DFT results

We ran DFT-HSE06 on Si substituting for B (next to 4 N) in B5N3P2 (Imm2) (1 in 35) (remark: doubtful: it includes the strain energy of another functional's geometry) and found that its substitution energy is 1.93 eV.

We ran DFT-HSE06 on Rb2Se5 (C2/m) and found that its average volume per atom is 32.3 Å³/atom. When Rb2Se5 (P212121) is measured, the volume is 32.22 Å³/atom (diffraction).

When a Mg-for-In substitution (next to 5 Te) in In4SSe2Te3 (Cm) (1 of 12 replaced) is calculated with DFT (LDA), the DOS near E_F (about ±0.4 eV) is 0.280 states/eV per atom.

We ran WC on Ba4TeSe3 (Im-3m) and found that its hole effective mass m_h* harmonically averaged over directions is 0.296 m0.

When NiRhP (P4/nmm) is calculated with r2SCAN+rVV10, the DOS near E_F (about ±0.2 eV) is 0.121 states/eV per atom.

When Al3Pd7 (C2/m) is calculated with MACE-MPA-0 (machine-learned potential), the enthalpy of formation is -0.76 eV per atom.

We ran DFT-PBEsol on a neutral Ga vacancy defect in Ga3RhCa3Ge2 (P-62m) (cell size N_atoms = 27) and found that its DOS near E_F (about ±0.4 eV) is 0.450 states/eV per atom.

We ran AM05 on a neutral Bi-on-Sb antisite in BiPt2Sb (P-6m2) (vs. pure elements, 32 atoms/cell) (remark: doubtful: it includes the strain energy of another functional's geometry) and found that its E_f is 0.18 eV.

When Zr8Sc (P6/mmm) is calculated with PET-MAD-S 1.6 (machine-learned potential), the bulk elastic modulus is 84 GPa.

When a neutral Ru-on-Ti antisite (next to 4 Mo and 4 Ru) in Ru3MoTi4 (P4/mmm) (cell size N_atoms = 32) is calculated with DFT-HSE06, the DOS near E_F (about ±0.4 eV) is 0.355 states/eV per atom.

When Hg4CdS2Se3 (Cm) is calculated with AK13, the CBM effective mass is 0.07 m0.

When the (110) facet of InCuCoSc (F-43m) (4.4 Å thick) is calculated with DFT-r2SCAN, the calculated E_g is 0.00 eV.

We ran DFT-PBEsol on a Ta-for-Ag substitution in β-AlAgO2 (1 of 8 replaced) and found that its substitution energy is 0.06 eV.

When a sheet of WSTe (Pm) (2 layers) is calculated with sX-LDA, the calculated E_g is 1.22 eV.

We ran DFT-PBEsol on Mn substituting for Cu in MgCu2SiSe4 (Pmn21) (1 in 8) and found that its total magnetic moment per cell is 4.074 μB and its highest spin moment of any atom is 3.648 μB.

We ran MS-B86bl on a (010) surface slab of In2ZnPdPt2Hf3 (t_film ≈ 13 Å, surface ∥ parent {10-10}_hex) and found that its E_vac − E_F is 4.15 eV.

When CoMnCaBaO5 (I4/mmm) is calculated with DFT-PBEsol, the DOS near E_F (about ±0.4 eV) is 0.457 states/eV per atom, the spin polarization near the Fermi level is -34.65 % and the highest spin moment of any atom is 2.998 μB.

When the (010) surface of TaWMo2 (Immm) (11.2 Å film) is calculated with PET-OMAD-S (machine-learned potential), the surface energy is 3.08 J/m2.

We ran DFT-PBEsol on the (100) facet of Ga2AuPd2 (P4/mbm) (7.1 Å thick) and found that its surface energy is 1.45 J/m2.

We ran DFT-HSE06 on neutral Cu at an interstitial site in AgTiF6 (P-1) (cell size N_atoms = 32) and found that its calculated electronic gap between occupied and empty levels is 0.042 eV and its highest spin moment of any atom is 0.837 μB.

When a neutral Bi vacancy defect in BiBaLi (P4/nmm) (cell size N_atoms = 24) is calculated with DFT-r2SCAN (remark: doubtful), the total magnetic moment per cell is 0.162 μB and the highest spin moment of any atom is 0.024 μB.

When a neutral La-on-Pt antisite in Pt2La3Si4 (C2/m) (vs. pure elements, 27 atoms/cell) is calculated with rSCAN (remark: doubtful: it includes the strain energy of another functional's geometry), the E_f is 3.88 eV.

When Zn3AuPt2Y3 (P-62m) is calculated with MACE-MPA-0 (machine-learned potential), the bulk elastic modulus is 87 GPa.

We ran DFT-PBEsol on a Zr-for-vanadium substitution in CoVSi (P63mc) (1 of 12 replaced) and found that its substitution energy is -0.25 eV.

When a (10-10) surface slab of Ir5Cr (~12 Å slab cut parallel to {11-20} of the hexagonal parent structure, with Co occupying the outermost Ir sites) is calculated with DFT-r2SCAN (remark: doubtful: the cells may be in different spin or electronic states, so their differences needn't come from the stated change), the magnetic moment per atom is 0.84 μB per atom.

We ran DFT-HSE06 on an ultrathin sheet of ScGeSe3 (Cmc21) (2 layers thick) and found that its calculated E_g is 0.00 eV.

We ran DFT-HSE06 on the (010) facet of WAs2 (C2/m) (4.9 Å thick) (remark: doubtful: it includes the strain energy of another functional's geometry) and found that its surface energy is 1.60 J/m2.

When AlIn7P8 (Fmm2) is calculated with DFT-r2SCAN, the enthalpy of formation is -0.42 eV per atom.

We ran PET-MAD-S 1.6 (machine-learned potential) on the (100) surface of In3PAs2 (Imm2) (8.5 Å film) and found that its surface energy is 0.61 J/m2.

When MoScO4F (C2/m) is calculated with DFT-r2SCAN (remark: doubtful), the CBM effective mass is 1.76 m0.

When the (001) facet of Ti2Zr2N3 (C2/m) (10.2 Å thick) is calculated with DFT-HSE06 (remark: doubtful: it includes the strain energy of another functional's geometry), the surface energy is 2.09 J/m2.

When the (11-20) facet of CuPtNb (P-6m2) (4.3 Å thick) is calculated with BEEF-vdW, the E_vac − E_F is 5.03 eV.